DFT results

* CdSc2SnO6 [R3], +1% uniaxial strain along [0001]: r2SCANh E<sub>onset</sub> (α = 10 μm⁻¹) 5.141 eV, R at 589 nm 11.44 %, refractive index at 589 nm 2.022, extinction coefficient k at 589 nm 0.000, refractive index at 193 nm 2.650, extinction coefficient k at 193 nm 0.643
* Y<sub>3</sub>Sc<sub>3</sub>C<sub>2</sub> [No. 12], C2/m site ordering, fraction of unlike pairs = 61%: PBEsol average DOS within approximately ±0.2 eV of the Fermi level 1.229 states/eV per atom, VRH shear modulus G 39.50 GPa, modulus of elasticity (Hill average) 98.28 GPa, energy difference ΔE with respect to the C2 ordered configuration -8.042 meV atom⁻¹, Poisson's ratio from the Hill-averaged bulk and shear moduli 0.244, longitudinal sound speed in the polycrystalline material 5.350 km/s
* Cu<sub>2</sub>HgSiSeS<sub>2</sub>Te [No. 8], +3% strain applied along the [001] axis: HSE06 longest S bond length in the first coordination shell 2.353 Å, mean transverse normal strain -0.973 %
* CdZrN<sub>2</sub> [No. 141], +1.5% strain applied along the [001] axis: r2SCAN volume per atom 13.1 A^3/atom
* Ag3AuO6 [P1]: r2SCAN directional harmonic mean hole mass ⟨1/m<sub>h</sub>*⟩⁻¹ 2.745 m_e
* Ni<sub>3</sub>Fe<sub>2</sub>Co<sub>2</sub> [No. 44]: PET-OMat-S (machine-learned potential) (remark: without LO-TO splitting) highest Γ-point phonon frequency 272 cm⁻¹
* Sr<sub>3</sub>Al<sub>3</sub>Ge<sub>2</sub>TaO<sub>14</sub> [No. 150], at the lattice parameters of Sr<sub>3</sub>Ga<sub>3</sub>Ge<sub>2</sub>TaO<sub>14</sub>: HSE06 mean distance to the closest neighbouring atom 1.875 Å, average nearest-neighbor distance at the 4-coordinate Al site 1.784 Å
* Y<sub>3</sub>TiO [No. 221]: SevenNet-l3i5 (machine-learned potential) VRH shear modulus G 30.26 GPa, modulus of elasticity (Hill average) 82.52 GPa, single-crystal elastic constant C11 144.2 GPa, single-crystal elastic constant C12 79.12 GPa, single-crystal elastic constant C44 28.83 GPa, Poisson's ratio from the Hill-averaged bulk and shear moduli 0.364
* Mg<sub>2</sub>AgGaTe<sub>3</sub>Se [No. 8]: r2SCAN+D3(BJ) (remark: doubtful: it includes the strain energy of another functional's geometry) ΔE<sub>f</sub> -0.73 eV atom⁻¹
* MgSnCl<sub>6</sub> [No. 149]: r2SCAN volume per atom 23.2 A^3/atom
* Pb<sub>5</sub>CdSeTe<sub>5</sub> [No. 156], -2.4% biaxial strain parallel to (0001): r2SCAN theoretical E<sub>gap</sub> 0.53 eV
* SrAgAs [No. 71]: r2SCAN volume per atom 25.3 A^3/atom [experiment: SrAgAs (P63/mmc): volume = 24.55 Å³/atom (diffraction)]
* ZrAgSn [No. 62]: PET-OMAD-S (machine-learned potential) ΔE<sub>f</sub> -0.36 eV atom⁻¹
* HfTaSnS6 [Cm], on the lattice of HfVSnS6: OFR2 theoretical E<sub>gap</sub> 0.00 eV
* B<sub>5</sub>N<sub>3</sub>As<sub>2</sub> [No. 8], -1% biaxial strain parallel to (001): r2SCAN volume per atom 8.5 A^3/atom
* La<sub>4</sub>NiO<sub>8</sub> [No. 65]: HSEsol theoretical minimum direct band gap 2.069 eV